Calculated properties

Formula & Symmetry & System & Theory & Remark & Result & experiment \\
\hline
Rh2O3(II)-type aluminium oxide & - & - & HISS & - & theoretical widest gap in the density of states around E$_F$ 9.057 eV; theoretical energy of the lowest unoccupied state relative to the highest occupied state 9.057 eV & Al2O3 (phase not stated): band gap = 9.0 eV (bulk) \\
Ta$_2$MgS$_4$ & Imm2, no. 44 & neutral sulfur antisite on the magnesium site, 35 atoms/cell & r²SCAN+D3(BJ) & - & theoretical widest gap in the density of states around E$_F$ 0.764 eV; theoretical energy of the lowest unoccupied state relative to the highest occupied state 0.000 eV & - \\
BaPdI4O12 & P1 & F substituting for O (site 4 of 12), 8.33% F & DFT-HSE06 & - & theoretical widest gap in the density of states around E$_F$ 1.768 eV; theoretical energy of the lowest unoccupied state relative to the highest occupied state 1.768 eV; net magnetic moment of the simulation cell (spin only) 1 μB & undoped BaPdI4O12 (P1): band gap = 1.97 eV (UV-vis diffuse reflectance) \\
ZnPdLa$_2$O$_6$ & R$\bar{3}$, no. 148 & - & sX-LDA & - & theoretical widest gap in the density of states around E$_F$ 3.072 eV; theoretical energy of the lowest unoccupied state relative to the highest occupied state 3.072 eV & - \\
Cs$_2$NH$_5$ & Cm, no. 8 & - & DFT-PBEsol & - & theoretical widest gap in the density of states around E$_F$ 2.885 eV; theoretical energy of the lowest unoccupied state relative to the highest occupied state 2.885 eV & - \\
Cd5Zn5S8Se2 & Cm & neutral S vacancy (site 4 of 8), 40-atom cell & DFT-HSE06 & - & theoretical widest gap in the density of states around E$_F$ 2.378 eV; theoretical energy of the lowest unoccupied state relative to the highest occupied state 2.378 eV & - \\
InGa6P7 & R3 & - & r²SCAN+D3(BJ)-ATM & - & theoretical widest gap in the density of states around E$_F$ 1.910 eV; theoretical energy of the lowest unoccupied state relative to the highest occupied state 1.910 eV & - \\
FeLa$_2$LiO$_6$ & R$\bar{3}$, no. 148 & ruthenium dopant on a lithium site, sublattice concentration 1/4 & DFT-r2SCAN & not the ground state; doubtful & theoretical widest gap in the density of states around E$_F$ 0.720 eV; theoretical energy of the lowest unoccupied state relative to the highest occupied state 0.457 eV & - \\
WMg$_2$O$_5$ & Cmcm, no. 63 & sulfur dopant on an oxygen site (3-fold site), sublattice concentration 1/30 & DFT-HSE06 & - & theoretical widest gap in the density of states around E$_F$ 3.139 eV; theoretical energy of the lowest unoccupied state relative to the highest occupied state 3.139 eV & - \\
chalcopyrite silver aluminum diselenide & - & beryllium dopant on an aluminum site, sublattice concentration 1/8 & DFT-HSE06 & - & theoretical widest gap in the density of states around E$_F$ 2.318 eV; theoretical energy of the lowest unoccupied state relative to the highest occupied state 0.000 eV & undoped AgAlSe2 (I-42d): band gap = 2.7 eV (powder, diffuse reflectance) \\
chalcopyrite ZnGeSb$_2$ & I$\bar{4}$2d, no. 122 & aluminum dopant on a zinc site, sublattice concentration 1/8 & DFT-HSE06 & - & theoretical widest gap in the density of states around E$_F$ 0.386 eV; theoretical energy of the lowest unoccupied state relative to the highest occupied state 0.000 eV & - \\
AgPt$_2$S$_3$ & P$\bar{3}$m1, no. 164 & - & DFT-r2SCAN & - & theoretical widest gap in the density of states around E$_F$ 0.435 eV; theoretical energy of the lowest unoccupied state relative to the highest occupied state 0.435 eV & - \\
NbAu$_3$Te$_4$ & P$\bar{4}$3m, no. 215 & arsenic dopant on a tellurium site, sublattice concentration 1/16 & r²SCAN+rVV10+SOC & - & theoretical widest gap in the density of states around E$_F$ 1.010 eV; theoretical energy of the lowest unoccupied state relative to the highest occupied state 0.000 eV & - \\
Hf$_3$S$_5$Te & P31m, no. 157 & neutral vacancy on the hafnium sublattice, 54 atoms/cell & DD-RSH-CAM & doubtful: the cell, or its vacuum, may be too small for this result & theoretical widest gap in the density of states around E$_F$ 0.982 eV; net magnetic moment of the simulation cell (spin only) 2 μB; largest local spin magnetic moment μ$_{spin}$ 0.734 μB & - \\
Al$_2$InB$_2$As$_5$ & P1, no. 1 & neutral vacancy on the boron sublattice (site 2 of 2), 30 atoms/cell & DFT-HSE06 & - & theoretical widest gap in the density of states around E$_F$ 0.454 eV; theoretical energy of the lowest unoccupied state relative to the highest occupied state 0.000 eV & - \\
Ga7AlP2As6 & R3m & Si substituting for Ga (site 6 of 7), 1 in 21 & DFT-HSE06 & doubtful & theoretical widest gap in the density of states around E$_F$ 1.341 eV & - \\